Calculated properties

When CdSnSTe in Cm (at 4.5 GPa) is calculated with HSE06, the computed energy gap is 0.00 eV.

When CdGeO3 (cadmium metagermanate) in R-3c, #167 (on the lattice of ZnGeO3) is calculated with HSE06, the computed energy gap is 3.87 eV.

When PtAg3 in Pm-3m, #221 (at 12 GPa) is calculated with HSE06, the computed energy gap is 0.00 eV.

When Sn2CrTe6 in C2/m, #12 is calculated with HSE06, the computed energy gap is 0.00 eV.

We ran HSE06 on CeTi2B2 in I4/mmm, #139 and found that its computed energy gap is 0.00 eV.

We ran HSE06 on Ba2HgSbBi in Cmc21 and found that its computed energy gap is 0.26 eV.

When MoNi9As2 in P4/mmm, #123 is calculated with PBEsol, the computed energy gap is 0.00 eV.

Experimentally, PtCu3 (disordered fcc (A1), Fm-3m) has a band gap of 0 eV (metallic, no gap). When PtCu3 in P4/nmm is calculated with MS2, the computed energy gap is 0.00 eV.

We ran HSE06+D3 on C4Cl4S3 in P-1, #2 (at 3 GPa) and found that its computed energy gap is 2.87 eV.

When NbCo6Ag5 in Cmmm, #65 is calculated with r²SCAN, the computed energy gap is 0.00 eV.

When C2Cl4N3As in Cmcm, #63 is calculated with HSE06+D3(BJ), the computed energy gap is 4.23 eV.

We ran DSH on MgZnBiSbN4 in Pc, #7 (+2% biaxial strain in the (001) plane, other dimensions held) and found that its computed energy gap is 1.75 eV.

Experiment gives Mo3Ge (Pm-3n) a band gap of 0 eV (a metal, no gap). When Mo3Ge in P63/mmc, #194 is calculated with HSE06, the computed energy gap is 0.00 eV.

Experiment gives NbAs2 (C2/m) a band gap of 0 eV (a metal, no gap). When NbAs2 (niobium diarsenide) in C2/m, #12 (started as C2) is calculated with HSE06, the computed energy gap is 0.00 eV.

When Pt3CuAl4 in Pmmm, #47 is calculated with M06-SX, the computed energy gap is 0.00 eV.

When Li3Y3Pd2PtSi3 in Cc is calculated with PBEsol, the computed energy gap is 0.73 eV.